AgFeV2O7 (P-1): theory against experiment

### Volume
| source | value | notes |
|---|---|---|
| r²SCAN+U | 12.89 Å³/atom | calculated |
| r2SCAN | 12.82 Å³/atom | calculated |
| experiment | 12.93 Å³/atom | 293 K, diffraction |